Simulation summary

Q: What does r²SCAN give for VAu4 (space group I4/m, #87)?
A: The magnitude of the Au quadrupole coupling constant is 57.1 MHz and the maximum gold nuclear quadrupole resonance (NQR) frequency is 28.6 MHz.

Task: estimate the r²SCAN result for Pr2Pt2In (space group P4/mbm, #127).
Answer: zz component of the Pt electric-field-gradient tensor in its principal axis system 27.9 ×10²¹ V/m² and Pt-site field-gradient asymmetry parameter 0.25

Task: estimate the r²SCAN result for the a-AlO0.33N0.78/monolayer WS2 interface (remark: a learned potential made the glass; this method failed its lab check).
Answer: density of the dielectric 3.034 g cm⁻³ and relative permittivity of the insulating film at optical frequencies 3.930

Task: estimate the r²SCAN result for Gd2Pd3PtSn2 (space group P3m1, #156).
Answer: zz component of the Pt electric-field-gradient tensor in its principal axis system 2.21 ×10²¹ V/m² and Pt-site field-gradient asymmetry parameter 0.00

Task: estimate the r²SCAN result for the 197Au Mössbauer parameters of Au2Zn8Sn (space group C2/m, #12).
Answer: quadrupole splitting ΔEQ of Au -0.69 mm/s, zz component of the Au electric-field-gradient tensor in its principal axis system -6.39 ×10²¹ V/m² and Au-site field-gradient asymmetry parameter 0.36

Q: What does r2SCAN + spin-orbit coupling give for Ca2Co3As4 (space group P-4m2, #115)?
A: The magnetic anisotropy energy density is 0.080 MJ/m³ and the magnetocrystalline anisotropy energy is 0.026 meV per magnetic atom.

Task: estimate the r2SCAN+rVV10 result for Cs2AuVS4 (space group Fddd).
Answer: zz component of the Au electric-field-gradient tensor in its principal axis system -13.8 ×10²¹ V/m² and Au-site field-gradient asymmetry parameter 0.08

Q: What does HSE06 give for a defect pair of silicon-site aluminum and hafnium-site lanthanum in hafnium silicate (space group I41/amd, #141) (remark: the host may rearrange around Al_Si–La_Hf(+1); Al_Si–La_Hf can rearrange into a lower defect)?
A: The M_tot (q = +1) is 1 μ_B.

Q: What does HSE06 + spin-orbit coupling give for a Hg0.0625Mg0.9375S0.1875Te0.8125/Hg0.5Zn0.5Te heterostructure, strained to Hg0.5Zn0.5Te (001) (remark: the hole barrier from the first layer into the second missed its lab check)?
A: The valence band offset (Hg0.0625Mg0.9375S0.1875Te0.8125 relative to Hg0.5Zn0.5Te) is -0.848 eV.

Q: What does r²SCAN give for Zr3NiPtAuAl3 (space group P-6, #174)?
A: The zz component of the Pt electric-field-gradient tensor in its principal axis system is 2.90 ×10²¹ V/m², the Pt-site field-gradient asymmetry parameter is 0.00, the zz component of the Au electric-field-gradient tensor in its principal axis system is -7.71 ×10²¹ V/m² and the Au-site field-gradient asymmetry parameter is 0.00.

Q: What does r2SCAN with HSE06 band edges give for a zinc antisite on the nitrogen site in Zn4P6ON12 (space group I-43m, #217) (remark: further charges may be stable)?
A: The trap level Et − Ev (1+/3+) is 2.09 eV, the trap depth Ec − Et (1+/3+) is 2.54 eV and the trap depth Ec − Et (3-/1-) is 0.01 eV.

Q: What does r²SCAN give for the 193Ir Mössbauer parameters of ZrIr3 (space group P63/mmc, #194)?
A: The quadrupole splitting ΔEQ of Ir is 1.17 mm/s, the zz component of the Ir electric-field-gradient tensor in its principal axis system is 7.55 ×10²¹ V/m² and the Ir-site field-gradient asymmetry parameter is 0.15.

Task: estimate the r2SCAN+U result for Eu2RuH6 (space group Fm-3m, #225).
Answer: Curie temp. 42 K, magnetic transition temperature from mean-field theory (MFT) 52 K, Curie-Weiss temperature θCW 52 K, magnon bandwidth 5.8 meV, spin-wave stiffness 13 meV Å² and exchange stiffness coefficient 0.68 pJ/m
When it is measured, the Curie temperature is 28 K (for Eu, of the Eu moments) and the Curie-Weiss temperature is 43 K (Sr2RuH6 type, powder, Curie-Weiss fit 85-296 K, Faraday method susceptibility).

Q: What does HSE06 + spin-orbit coupling give for negative charge carriers (e⁻) in Pb5I2F8 (space group R3m, #160)?
A: The maximum power factor per unit relaxation time (PF/τ) at 300 K is 8.8 ×10¹⁰ W/(m K² s), the maximum power factor per unit relaxation time (PF/τ) at 600 K is 11 ×10¹⁰ W/(m K² s) and the maximum power factor per unit relaxation time (PF/τ) at 900 K is 11 ×10¹⁰ W/(m K² s).

Task: estimate the r2SCAN+rVV10 with HSE06 band edges result for R-3 CaPdF6(01-12) on P3121 GeO2(10-10).
Answer: valence band offset (CaPdF6 relative to GeO2) -0.70 eV and conduction band offset (CaPdF6 relative to GeO2) -1.70 eV

Q: What does r2SCAN + spin-orbit coupling give for Sc5Co2In2Ga (space group P4/mbm, #127)?
A: The magnetic anisotropy energy density is -0.095 MJ/m³ and the magnetocrystalline anisotropy energy is -0.058 meV per magnetic atom.